- schafarzikite (FeSb2O4): revPBE+D3 (remark: D3 may have made this false; without LO-TO splitting) highest optical phonon frequency at Γ 691 cm⁻¹; vs experiment: highest zone-centre phonon 709 cm⁻¹ (polarised Raman)
- WOCl4 (I4, #79): PBE+U (remark: without LO-TO splitting) highest optical phonon frequency at Γ 799 cm⁻¹
- pyrope (Mg3Al2Si3O12): PET-MAD, harmonic, on a structure that the potential relaxed and DFT didn't (remark: without LO-TO splitting) highest optical phonon frequency at Γ 1040 cm⁻¹
- zinc-blende MnS: vdW-DF-cx (remark: without LO-TO splitting) highest optical phonon frequency at Γ 300 cm⁻¹; vs experiment: MnS (rock salt, Fm-3m): highest zone-centre phonon 185 cm⁻¹ (infrared reflectance)
- zinc-blende ZnTe: vdW-DF-cx (remark: without LO-TO splitting) highest optical phonon frequency at Γ 179 cm⁻¹; vs experiment: highest zone-centre phonon 177 cm⁻¹ (zinc blende, single crystal, 300 K, off-resonance Raman)
- chalcopyrite CuGaS2 (I-42d): HSEsol (remark: without LO-TO splitting) highest optical phonon frequency at Γ 376 cm⁻¹; vs experiment: highest zone-centre phonon 372 cm⁻¹ (chalcopyrite, Raman spectroscopy)
- Sc3CrO6 (R-3, #148): LAK (remark: without LO-TO splitting) highest optical phonon frequency at Γ 694 cm⁻¹
- corundum-type Mg4Ta2O9: revTPSS (remark: without LO-TO splitting) highest optical phonon frequency at Γ 804 cm⁻¹; vs experiment: highest zone-centre phonon 823 cm⁻¹ (powder, 84 K, Raman scattering)
- zircon LuVO4: LAK (remark: without LO-TO splitting) highest optical phonon frequency at Γ 919 cm⁻¹; vs experiment: highest zone-centre phonon 901 cm⁻¹ (Raman)
- LiV3O8 (P21/m, #11): r²SCAN+D3 (remark: without LO-TO splitting) highest optical phonon frequency at Γ 1068 cm⁻¹
- beta-Nb3Br8: RPBE (remark: it relaxed far from the starting structure; without LO-TO splitting) highest optical phonon frequency at Γ 287 cm⁻¹; vs experiment: highest zone-centre phonon 310 cm⁻¹ (300 K, polarized Raman scattering)
- fluorite CdF2: PET-MAD, harmonic, on a structure that the potential relaxed and DFT didn't (remark: without LO-TO splitting) highest optical phonon frequency at Γ 310 cm⁻¹; vs experiment: highest zone-centre phonon 315 cm⁻¹ (300 K, Raman scattering)
- CsCl-type CsBr: B3LYP (remark: without LO-TO splitting) highest optical phonon frequency at Γ 51 cm⁻¹; vs experiment: highest zone-centre phonon 76.39 cm⁻¹ (measured phonon dispersion)
- monoclinic CuO: AM05 (remark: without LO-TO splitting) highest optical phonon frequency at Γ 539 cm⁻¹; vs experiment: highest zone-centre phonon 625 cm⁻¹ (monoclinic (tenorite), powder, 300 K, Raman spectroscopy)
- H-phase Ti2AlC: r²SCAN-L (remark: without LO-TO splitting) highest optical phonon frequency at Γ 641 cm⁻¹
- ZnWO4 (P2/c, #13): r²SCAN+rVV10 (remark: without LO-TO splitting) highest optical phonon frequency at Γ 906 cm⁻¹; vs experiment: highest zone-centre phonon 906.9 cm⁻¹ (wolframite, highest Raman-active mode (Ag); infrared modes not listed, Raman spectroscopy)